Calculated properties

At the DFT-LDA level, Cd1 Ga1 S7 Y3 [P6_3] shows a volume of 19.8 Å³/atom. According to DFT (PBEsol), B1 ZnO has a volume of 9.7 Å³/atom. Experiment gives ZnO (P63mc) a volume of 11.90 Å³/atom (293 K, diffraction). At the DFT (PBE) level, Mn1 O4 V1 [Cmmm] shows a volume of 9.8 Å³/atom. At the r2SCAN meta-GGA level, Nb1 O4 W1 [P-42_1m] shows a volume of 11.5 Å³/atom. At the PET-OMAD-S+D3(BJ) (machine-learned potential) level, Al1 B1 Ga2 P4 [P-42m] shows a volume of 17.3 Å³/atom. At the DFT (PBEsol) level, Ag2 Ni1 Sn1 [Pmn2_1] shows a volume of 16.1 Å³/atom. According to DFT (PBE), As3 Ga6 N2 P1 [P31m] has a volume of 18.7 Å³/atom. According to rev-vdW-DF2, YVS6 [Pm] has a volume of 19.9 Å³/atom. At the PET-OMat-S (machine-learned potential) level, Ir1 O5 W1 [Amm2] shows a volume of 13.6 Å³/atom. According to DFT (PBEsol), GeCSi6 [Cm] has a volume of 17.6 Å³/atom. At the PET-OMAD-S (machine-learned potential) level, Al2 Ga5 In3 Sb10 [Pm] shows a volume of 30.4 Å³/atom. According to PET-OMAD-S (machine-learned potential), CdMgS2 [P3m1] has a volume of 23.6 Å³/atom. At the DFT (PBEsol) level, zinc-blende SiGe shows a volume of 21.3 Å³/atom. At the PET-OMat-S (machine-learned potential) level, F6 Li2 Nb1 V1 [R3] shows a volume of 12.3 Å³/atom. According to DFT (PBE), Ag1 Cl2 Cu1 [P3m1] has a volume of 23.2 Å³/atom. According to MACE-MPA-0 (machine-learned potential), Co1 Fe2 Ni2 [Imm2] has a volume of 11.3 Å³/atom. According to DFT (PBE), Br1 O2 Pb1 Sb1 [I4mm] has a volume of 20.6 Å³/atom. According to MACE-MPA-0 (machine-learned potential), TaNb2Co8Al [Cm] has a volume of 12.4 Å³/atom. According to Stillinger-Weber (force field), HgZnS2 [P63mc] has a volume of 22.3 Å³/atom. At the r2SCAN+D3(BJ)-ATM level, MgZnO2 [R-3m] shows a volume of 9.4 Å³/atom. According to DFT (PBEsol), Al2 Ga1 O6 Sc1 [Pm] has a volume of 10.4 Å³/atom. At the DFT (PBEsol) level, C2 Hf2 N1 Nb2 P1 [I4/mmm] shows a volume of 12.7 Å³/atom. At the MACE-MPA-0 (machine-learned potential) level, Ga1 In1 N2 [P3m1] shows a volume of 13.8 Å³/atom. According to DFT (PBEsol), Pd1 Pt3 Si2 Sn2 Ti4 [Cmm2] has a volume of 17.9 Å³/atom. At the PET-OMat-S+D3(BJ) (machine-learned potential) level, Al1 In2 N12 Sc9 [C2/m] shows a volume of 11.2 Å³/atom. According to PBE+D3, Al1 As1 O4 [I-4] has a volume of 15.7 Å³/atom. Experimentally, Al1 As1 O4 (P3121) has a volume of 13.61 Å³/atom (173 K, diffraction). At the DFT (PBE) level, beta-SiC shows a volume of 10.5 Å³/atom. As measured, it has a volume of 10.35 Å³/atom (diffraction). At the PET-OMat-S (machine-learned potential) level, Au3 Cu1 Pd2 Sb1 Si3 [Pm] shows a volume of 17.4 Å³/atom. According to DFT (PBEsol), TaNbC2 [P4/mmm] has a volume of 11.0 Å³/atom. At the DFT (PBEsol) level, In3AlAs4 [Pm] shows a volume of 26.8 Å³/atom. According to Stillinger-Weber (force field), S1 Te1 Zn2 [P-4m2] has a volume of 24.2 Å³/atom. At the PET-OMat-S (machine-learned potential) level, Pb4TeS3 [Pm-3m] shows a volume of 29.4 Å³/atom.